Calculated properties

1. CdSnS2 [No. 99], under an applied pressure of 1 GPa: DFT (LDA) average DOS within approximately ±0.2 eV of the Fermi level 0.242 states/eV per atom, avg. Fermi velocity vF 4.620 10⁵ m/s
2. Pb5Se3Te2 [No. 12], biaxially strained by -2.4% in the (0001) plane: r2SCAN0 calculated lowest direct band-gap energy E_dir 1.580 eV
3. anatase-type SnO2 [I41/amd]: PBE0 calculated lowest direct band-gap energy E_dir 4.438 eV; vs expt.: SnO2 (P42/mnm): band gap = 3.5 eV (n-type electrode)
4. Au7Ag3Sn2Bi3 [No. 156], under an applied pressure of 4.5 GPa: DFT-PBE relative change in volume ΔV/V0 -5.300 %
5. GaSc4Al2N7 [No. 107]: DFT-PBE mass per unit volume 4.513 g/cm^3, average nearest-neighbor distance 2.075 Å, unit cell dimension a 3.129 Å, c lattice constant 30.18 Å, mean Ga-site bond distance (CN = 6) 2.166 Å
6. CrSnF6 [No. 148]: SevenNet-l3i5 (machine-learned potential) volume per atom 15.4 Å^3/atom
7. SiGe [P-6m2], -0.5% biaxial strain in the (10-10) plane: MS2 volume per atom 21.2 Å^3/atom
8. IrCo7 [No. 69]: DFT-PBEsol E_form 0.04 eV/atom
9. Ta3VN4O4 [Cm], +3% uniaxial strain along [010]: DFT-PBE strain energy 9.321 meV per atom, σ (uniaxial, tension positive) 7.744 GPa
10. MoNi3 [Pmmn]: DFT (LDA) average DOS within approximately ±0.2 eV of the Fermi level 0.781 states/eV per atom
11. TaMo2ReS8 [Imm2]: optB88-vdW E_form -1.13 eV/atom
12. BaSrZr2O6 [No. 123], (110) biaxial strain, ε∥ = -2.4%, ε⊥ = 0: rigid-ion Morse (force field) strain energy 24.25 meV per atom, average in-plane stress (σxx + σyy)/2 (tensile > 0) -11.85 GPa
13. CoNi2Cu [No. 12]: DFT-PBE calculated energy gap 0.00 eV
14. ZrPtS2Se2, sheet, on the lattice of ZrSnS2Se2: DFT (LDA) calculated lowest direct band-gap energy E_dir 0.680 eV
15. alpha-strontium disilicide: DFT-r2SCAN (remark: doubtful: it includes the strain energy of another functional's geometry) E_form -0.42 eV/atom; vs expt.: SrSi2 (I41/amd): formation enthalpy = -120.9 kJ/mol (298 K, Knudsen effusion mass spectrometry and weight loss)
16. TiCrCo2Sb2 [R3m], +1.5% uniaxial strain along [11-20], other dimensions held: vdW-DF calculated energy gap 0.00 eV
17. Li2FeO2 [No. 71]: DFT-PBEsol polycrystalline longitudinal sound velocity 6.894 km/s, polycrystalline shear wave velocity 3.866 km/s, Debye temperature from elastic constants 608.1 K
18. Sr2PbTiO6 [No. 123]: DFT-r2SCAN CBM effective mass 0.22 m_0
19. LaTeCl [No. 129], -2.4% uniaxial strain parallel to [110]: DFT-r2SCAN lowest Γ-point phonon frequency excluding acoustic modes (imaginary reported as negative) 55.76 1/cm
20. delta-tungsten mononitride, -1% uniaxial strain parallel to [1-100]: PET-OMat-S (machine-learned potential) strain energy 1.408 meV per atom, σ (uniaxial, tension positive) -4.719 GPa
21. Ga3Al3AsP5 [No. 1], +1.5% [100]/[001] shear strain: DFT-PBE strain energy 0.890 meV per atom, shear component of the stress tensor 0.895 GPa
22. CuInPCl [No. 187]: DFT-PBE volume per atom 24.0 Å^3/atom
23. TaNbC2 [No. 187]: PET-OMat-S (machine-learned potential) volume per atom 13.3 Å^3/atom
24. TaNbO5 [No. 10], under an applied pressure of 20 GPa: DFT-PBEsol CBM effective mass 0.96 m_0
25. NbV2WSi8 [Pmmm], at 8 GPa: DFT-PBE unit cell dimension a 3.150 Å, unit-cell parameter b 6.320 Å, c lattice constant 7.843 Å, mass per unit volume 6.416 g/cm^3, average nearest-neighbor distance 2.540 Å, d_min(Si–first shell) 2.482 Å
26. clinoenstatite (magnesium metasilicate) [No. 14]: DFT-PBE d_min(Mg–first shell) 2.005 Å, distance from magnesium to the furthest atom in its first coordination sphere 2.507 Å
27. ZrW2Mo [No. 10]: EAM (force field) Voigt–Reuss–Hill shear modulus 105.8 GPa, modulus of elasticity (Hill average) 275.3 GPa, VRH Poisson's ratio 0.301, polycrystalline longitudinal sound velocity 5.240 km/s, polycrystalline shear wave velocity 2.795 km/s, Debye temperature from elastic constants 361.5 K
28. Si2GeO6 [No. 5]: DFT-PBEsol volume per atom 13.1 Å^3/atom
29. Fe2AsBr [No. 187], antiferromagnetic order between adjacent (10-10) planes: DFT (LDA) average DOS within approximately ±0.4 eV of the Fermi level 0.665 states/eV per atom, largest atomic spin magnetic moment 2.716 μ_B
30. Hf2GeSn [R3m]: DFT-PBEsol (remark: without LO-TO splitting) top zone-centre optical mode 221 1/cm
31. Mo2S2SeTe [No. 156], (0001) biaxial strain, ε∥ = +2.4%, ε⊥ = 0: DFT (LDA) strain energy 16.03 meV per atom, average in-plane stress (σxx + σyy)/2 (tensile > 0) 5.244 GPa
32. V3PdHg8 [P4/mmm], on the lattice of V3PdZn8: optB88-vdW spin polarisation in the vicinity of the Fermi level 7.42 %, largest atomic spin magnetic moment 1.722 μ_B